Simulation summary

With MACE-MPA-0 (machine-learned potential), we obtain for GeO8TiZr2 [C222, No. 21] an enthalpy of formation of -2.94 eV/atom.

Calculations on O6RuSr2Ta [P4/mmm, No. 123] with PBEsol yield a density of states N(E) averaged over approximately E_F ± 0.2 eV of 0.278 states/eV per atom, an electron spin polarization in an energy window around E_F of -31.38 % and a maximum atom-resolved spin moment of 0.754 Bohr magnetons.

Calculations on wurtzite CdS [P63mc] with PBE0@PBE yield a calculated direct band gap of 2.691 eV. Experimentally, it has a band gap of 2.42 eV (bulk).

With PBEsol, we obtain for AsGaInP [R3m, No. 160] (remark: without LO-TO splitting) a highest phonon wavenumber at q = 0 (without LO–TO splitting) of 315 cm-1.

Calculations on GaN2Sc [C2, No. 5] (fixed ScInN2 cell) with r2SCAN+D3(BJ) yield a calculated direct band gap of 1.559 eV.

With PBE, we obtain for MoN2Ti [P-3m1, No. 164] (P-3m1 atomic arrangement with 25% mixed pairs) a density of states N(E) averaged over approximately E_F ± 0.4 eV of 0.363 states/eV per atom and an energy relative to the Cc ordering of 2.351 meV/atom.

Calculations on CHf4N2 [I-4m2, No. 119] (biaxially strained by -2.4% in the (100) plane, cell otherwise fixed) with PBEsol yield a density of states N(E) averaged over approximately E_F ± 0.2 eV of 0.519 states/eV per atom and an average in-plane stress (tensile positive) of -14.96 GPa.

Calculations on CdHgS3Zn [P3m1, No. 156] (biaxially strained by +2% in the (0001) plane) with PBE yield a total energy per atom referenced to zero strain of 5.322 meV/atom and an average in-plane stress (tensile positive) of 1.860 GPa.

With HSE06@PBE, we obtain for Ge2O8SiSn [Cmm2, No. 35] (biaxially strained by -2% in the (001) plane) a calculated band gap of 3.45 eV.

With PBEsol, we obtain for BiCl12K4Nb [R-3m, No. 166] a V/N of 29.7 Å³/atom.

Calculations on FeGeNiV [F-43m, No. 216] with LDA yield a net magnetization of 0.20 μ_B/atom.

Calculations on PdSi [I4/mcm, No. 140] with PET-OMAD-S (machine-learned potential) yield a V/N of 19.2 Å³/atom. In the lab, PdSi (Pnma) shows a volume of 14.65 Å³/atom (diffraction).

With PBE, we obtain for In2Ir [Fddd, No. 70] (biaxially strained by +1.6% in the (010) plane) a V/N of 20.9 Å³/atom.

With PET-OMAD-S (machine-learned potential), we obtain for KNbO3 [Pm-3m] (+2.25% biaxial strain in the (001) plane, other dimensions held) a min. optical phonon freq. at Γ (imag. as negative) of -280.6 cm-1.

With r²SCAN, we obtain for Hf4N7Zr3 [R-3m, No. 166] (shear strain of +4.5% between the [0001] and [1-100] directions) a density of states N(E) averaged over approximately E_F ± 0.4 eV of 0.298 states/eV per atom, a total energy per atom referenced to zero strain of 14.63 meV/atom and a shear stress of 8.801 GPa.

Calculations on CuO2 [Cmcm, No. 63] (at 20 GPa) with r2SCAN+D3(BJ) yield a volumetric strain of -9.933 %.